First-principles data

vanadium(III) chloride (R-3) by r2SCAN0 => a-axis lattice constant 6.106 Å, lattice parameter c 18.336 Å; vs experiment: a = 6.045 Å (FeCl3 type, X-ray powder diffraction)
intermetallic SmPd2Al3 (P6/mmm) by PBE0 => a-axis lattice constant 5.427 Å, lattice parameter c 4.190 Å; vs experiment: a = 5.397, c = 4.199 Å (single crystal, 20 K, single-crystal neutron diffraction)
L12 LuPt3 (Pm-3m) by RPBE => a-axis lattice constant 4.115 Å; vs experiment: a = 4.027 Å (diffraction)
rhombohedral gallium fluoride by HSE => a-axis lattice constant 5.084 Å, lattice parameter c 13.091 Å; vs experiment: a = 5.012, c = 12.99 Å (293 K, diffraction)
alpha-strontium phosphate by r2SCAN+rVV10 => a-axis lattice constant 5.362 Å, lattice parameter c 19.746 Å; vs experiment: a = 5.378, c = 19.754 Å (diffraction)
Cr2O3 (R-3c) by vdW-DF3-opt2 => a-axis lattice constant 4.890 Å, lattice parameter c 13.752 Å; vs experiment: a = 4.93, c = 13.56 Å (corundum)
pseudo-hollandite TlCr5Se8 by HSE => a-axis lattice constant 18.980 Å, lattice parameter b 3.667 Å, lattice parameter c 9.124 Å, interaxial angle β 105.57 deg; vs experiment: a = 18.699, b = 3.594, c = 8.942 Å (diffraction, on the paper's own axes)
delta-NaAsSe2 by optB86b-vdW => a-axis lattice constant 5.817 Å, lattice parameter b 24.120 Å, lattice parameter c 11.822 Å; vs experiment: a = 5.83, b = 24.27, c = 11.82 Å (diffraction, on the paper's own axes)
δ-molybdenum mononitride (P63mc) by r2SCAN+D4 => a-axis lattice constant 5.720 Å, lattice parameter c 5.625 Å; vs experiment: a = 5.725, c = 5.608 Å (hexagonal, superstructure cell with doubled axes)
beta-barium orthotitanate by HSE06+D3 => a-axis lattice constant 6.069 Å, lattice parameter b 7.587 Å, lattice parameter c 11.711 Å, interaxial angle β 117.44 deg
K2FeGe3Se8 (P21) by r2SCAN+rVV10 => a-axis lattice constant 7.405 Å, lattice parameter b 12.256 Å, lattice parameter c 17.564 Å, interaxial angle β 97.01 deg
KEuSiS4 (P21) by HSE => a-axis lattice constant 6.535 Å, lattice parameter b 6.688 Å, lattice parameter c 8.675 Å, interaxial angle β 106.87 deg
SrMg3SiN4 (I41/a) by revTPSS => a-axis lattice constant 11.556 Å, lattice parameter c 13.602 Å; vs experiment: a = 11.495, c = 13.512 Å (293 K, diffraction)
epsilon-iron monosilicide by HSE06+D3 => a-axis lattice constant 4.427 Å; vs experiment: a = 4.495 Å
tetragonal zircon BiVO4 (I41/amd) by revPBE => a-axis lattice constant 7.468 Å, lattice parameter c 6.496 Å; vs experiment: a = 7.303 Å (dreyerite, zircon type, single crystal, X-ray diffraction)
γ-Ni31Si12 by OFR2 => a-axis lattice constant 6.593 Å, lattice parameter c 12.139 Å; vs experiment: a = 6.667, c = 12.277 Å (γ, Ni31Si12 type)
zircon-type scandium phosphate by GGA-PBEsol => a-axis lattice constant 6.586 Å, lattice parameter c 5.777 Å; vs experiment: a = 6.578, c = 5.79 Å (tetragonal)
cubic perovskite lithium barium fluoride by r2SCAN0 => a-axis lattice constant 3.962 Å; vs experiment: a = 3.996 Å (inverse cubic perovskite, X-ray powder diffraction)
manganese distannide (I4/mcm) by HSE => a-axis lattice constant 6.952 Å, lattice parameter c 5.541 Å; vs experiment: a = 6.65, c = 5.43 Å (CuAl2 type (C16))
strontium thiogallate (Fddd) by HSE => a-axis lattice constant 12.261 Å, lattice parameter b 20.629 Å, lattice parameter c 21.141 Å; vs experiment: a = 12.222, b = 20.501, c = 20.843 Å (orthorhombic layered, single crystal, 293 K, Fddd setting, single-crystal XRD, on the paper's own axes)
Ta4AlC3 (P63/mmc) by PBE+D3 => a-axis lattice constant 3.114 Å, lattice parameter c 24.020 Å; vs experiment: a = 3.108, c = 24.057 Å (polycrystal, XRD)
mercury(I) sulfate (P2/c) by revPBE => a-axis lattice constant 6.354 Å, lattice parameter b 5.000 Å, lattice parameter c 9.363 Å, interaxial angle β 88.39 deg; vs experiment: a = 6.28, b = 4.427, c = 8.367 Å (X-ray diffraction, on the paper's own axes)
Cu3Mg(OH)6Cl2 (P-3m1) by MS2 => a-axis lattice constant 6.231 Å, lattice parameter c 5.796 Å; vs experiment: a = 6.273, c = 5.747 Å (293 K, diffraction)
tetragonal TlInTe2 (I4/mcm) by revPBE => a-axis lattice constant 8.914 Å, lattice parameter c 7.421 Å; vs experiment: a = 8.494, c = 7.181 Å (diffraction)